| Crystal | Symmetry | System | observed | Theory | Remark | Result |
|---|---|---|---|---|---|---|
| Cr3AlC2 | P-6m2 | - | - | DFT (r2SCAN) | - | V/N 10.7 Å3/atom |
| Zr2NiAs | P2_1/m | - | - | r²SCAN with the coupling to phonons | - | γ (r2SCAN, with SOC correction if any) 7.42 mJ/(mol K²) |
| TiTaSi | Fddd | - | - | phonons alone in r²SCAN, at 300 K | - | electron mean free path λ at 300 K (r2SCAN) 3.9 nm |
| xenotime HoPO4 | - | (100)-oriented surface | - | r²SCAN+rVV10 | 4f levels left out | ionization potential (IP) 7.62 eV |
| CaTeO4 | Pbcn | - | - | r²SCANh | - | calculated energy band gap 4.25 eV |
| Y2BeO4 | Pnma | - | - | DD-r²SCANH with spin-orbit coupling | - | calculated energy band gap 7.12 eV |
| MgTe | F-43m | - | band gap = 3.6 eV | G0W0 with spin-orbit coupling | - | calculated energy band gap 3.93 eV |
| Cu2ZnSiSe3S | Cm | - | - | Boltzmann equation in r²SCAN | - | Wigner coherence term as a fraction of the total lattice thermal conductivity at 300 K (r2SCAN, Boltzmann transport) 1.89 %; max-to-min anisotropy ratio of the phonon thermal conductivity at 300 K from r²SCAN BTE calculations 1.08; lattice thermal conductivity along the least conductive direction at 300 K (BTE, r2SCAN) 5.19 W m-1 K-1; mean fractional phonon linewidth at T = 300 K from r²SCAN Boltzmann transport calculations 2.39 %; average lattice thermal conductivity at 300 K (r2SCAN) 5.39 W m-1 K-1 |
| ZrTi4C5 | I4/m | no spin | - | DFT (r2SCAN) | - | ΔHf -0.93 eV atom⁻¹ |
| Nd2MgO4 | Pnma | - | - | DFT (r2SCAN) | - | ΔHf -3.20 eV atom⁻¹ |
| TaNiB2 | Pnma | (210) surface, no spin | - | DFT (r2SCAN) | - | surface energy γ 2.83 J/m2 |
| Sr2Pd4Sn3 | P-62m | - | - | DFT (r2SCAN) | - | V/N 22.9 Å3/atom |